zirconium platinum sulfide ZrPtS4 (Imma); PBE; cell volume per atom 21.9 Å3/atom
Nb2TaCN2 (I4mm), (110) slab, slab thickness = 4.4 Å; LDA; DOS within ~0.2 eV of EF 0.519 states/eV per atom
HgCd2S2Se (P3m1), (11-20) slab, slab thickness = 6.3 Å; PBEsol; E_vac − E_VBM 5.65 eV
TlBi2 (P6/mmm), (11-20) surface, 8.6 Å film; PET-OMAD-S (machine-learned potential); surface energy 0.35 J/m²
Ga5AlSbAs5 (P2); r2SCAN; ρ 5.083 g/cm^3; mean distance to the closest neighbouring atom 2.473 Å; a 5.750 Å; lattice parameter b 5.752 Å; unit-cell edge length c 9.079 Å; conventional-cell β 108.5 °
sodium palladium carbide Na2PdC2 (P-3m1), Ag_Pd, 1-in-6 replacement; HSE06 (remark: doubtful); net spin magnetic moment per cell 0.500 μB; maximum atom-resolved spin moment 0.010 μB
rubidium tin iodide Rb2SnI6 (Fm-3m); PET-OMat-S (machine-learned potential); cell volume per atom 46.9 Å3/atom [measured: volume 43.36 Å³/atom (diffraction)]
In2CS (P3m1), (11-20) slab, slab thickness = 5.7 Å; PBEsol; calculated Eg^dir 0.212 eV
AlIn3N4 (P-43m); PET-OMat-S (machine-learned potential); cell volume per atom 14.5 Å3/atom
GaAl4P4As (Cm); PBE (remark: without LO-TO splitting); highest Γ-point phonon frequency 428 cm^-1
aluminum gallium oxide Al3GaO6 (R3), Sn_Al (site 2 of 3), 1-in-12 replacement; PBE; net spin magnetic moment per cell 0.924 μB; maximum atom-resolved spin moment 0.316 μB
CoIr intermetallic (P4/mmm); LDA; magnetization M 0.32 Bohr magnetons per atom